Relaxed structures from a DFT study of InGaZnO4 (R3m) with Ge on 25% of the Zn sites (3.1×10²¹ cm⁻³); crystal with Ga and Zn in separate layers, periodic array of neutral dopants, at the undoped r2SCAN lattice

They can include metastable forms, forms that only their symmetry keeps from distorting, and reference structures, such as a clean host or a free molecule. Many lattices were held, and may come from another functional.

A doped cell (Ga4GeIn4Zn3O16), relaxed in r2SCAN on the undoped crystal's lattice:
{"group": "R3m", "cell": {"a": 6.621, "c": 25.765}, "sites": [["Ga", "3a", 0, 0, 0.5698], ["Ga", "9b", 0.1678, 0.3356, 0.9017], ["Ge", "3a", 0, 0, 0.0005], ["In", "3a", 0, 0, 0.7834], ["In", "9b", 0.1675, 0.335, 0.1211], ["O", "3a", 0, 0, 0.0845], ["O", "3a", 0, 0, 0.4937], ["O", "3a", 0, 0, 0.6463], ["O", "3a", 0, 0, 0.9089], ["O", "9b", 0.0025, 0.5013, 0.078], ["O", "9b", 0.01, 0.505, 0.4943], ["O", "9b", 0.1679, 0.3358, 0.2349], ["O", "9b", 0.1745, 0.349, 0.9774], ["Zn", "9b", 0.1671, 0.3342, 0.3356]]}

A doped cell (4 Ga, 1 Ge, 4 In, 16 O and 3 Zn atoms), relaxed in r2SCAN on the undoped crystal's lattice:
28
Lattice="-3.3106 5.7342 0 6.6213 0 0 0 -3.8228 -8.5883" pbc="T T T"
O 3.311 -2.031 -8.056
O 0 -1.913 -8.023
O -1.755 0.991 -7.976
O 1.755 0.991 -7.976
Ga 3.311 -1.966 -6.121
Ga 0 -1.897 -6.076
O 1.67 -0.957 -6.088
O 4.951 -0.957 -6.088
Ga -1.675 0.959 -6.018
Ga 1.675 0.959 -6.018
O 0 1.86 -6.032
O 3.311 1.937 -5.973
O 1.656 0.958 -4.083
O 4.966 0.958 -4.083
O 0 3.829 -4.123
O 3.311 3.868 -4.129
In 1.648 -0.948 -3.094
In 4.974 -0.948 -3.094
In 3.311 1.96 -3.079
In 0 1.932 -3.031
O 0 0.008 -2.003
O 3.311 0.078 -1.982
O -1.675 2.891 -1.999
O 1.675 2.891 -1.999
Ge 0 4.911 -0.288
Zn 0 0.062 -0.058
Zn 1.72 2.771 -0.016
Zn 4.901 2.771 -0.016

A doped cell (Ga4GeIn4Zn3O16), relaxed in r2SCAN on the undoped crystal's lattice:
{"group": "R3m", "cell": {"a": 6.621, "c": 25.765}, "sites": [["Ga", "3a", 0, 0, 0.57], ["Ga", "9b", 0.1669, 0.3339, 0.8995], ["Ge", "3a", 0, 0, 0.001], ["In", "3a", 0, 0, 0.7827], ["In", "9b", 0.1688, 0.3376, 0.1177], ["O", "3a", 0, 0, 0.0727], ["O", "3a", 0, 0, 0.4948], ["O", "3a", 0, 0, 0.6463], ["O", "3a", 0, 0, 0.9035], ["O", "9b", 0.0023, 0.5011, 0.0763], ["O", "9b", 0.0048, 0.5024, 0.9069], ["O", "9b", 0.0222, 0.5111, 0.6475], ["O", "9b", 0.1681, 0.3362, 0.825], ["Zn", "9b", 0.1682, 0.3363, 0.3338]]}

A doped cell (4 Ga, 1 Ge, 4 In, 16 O and 3 Zn atoms), relaxed in r2SCAN on the undoped crystal's lattice:
28
Lattice="-3.3106 5.7342 0 6.6213 0 0 0 -3.8228 -8.5883" pbc="T T T"
Zn 4.88 -0.906 -8.583
O 3.26 -2.117 -8.115
O -1.502 1.103 -8.115
O -0.046 -1.885 -8.049
O 2.466 0.487 -7.744
O 4.893 -0.914 -6.222
Ga 3.29 -1.96 -6.076
Ga -0.055 -1.88 -6.069
Ga -1.623 0.998 -6.076
O 0.112 1.846 -6.119
Ga 1.799 0.873 -6.037
O 1.623 -1.073 -5.935
O 3.396 1.998 -5.935
O 1.646 0.961 -4.12
O 4.97 0.956 -4.108
O 0.002 3.82 -4.108
O 3.174 3.902 -4.101
In 1.58 -0.952 -3.121
In 3.27 1.975 -3.121
In 4.895 -0.915 -2.986
In -0.03 1.928 -3.029
O -0.041 0.033 -1.985
O 3.161 0.087 -2.007
O -1.723 2.906 -1.99
O 1.607 2.886 -1.985
Ge 0.173 5.635 -0.098
Zn 0.011 0.039 -0.038
Zn 1.627 2.838 -0.038
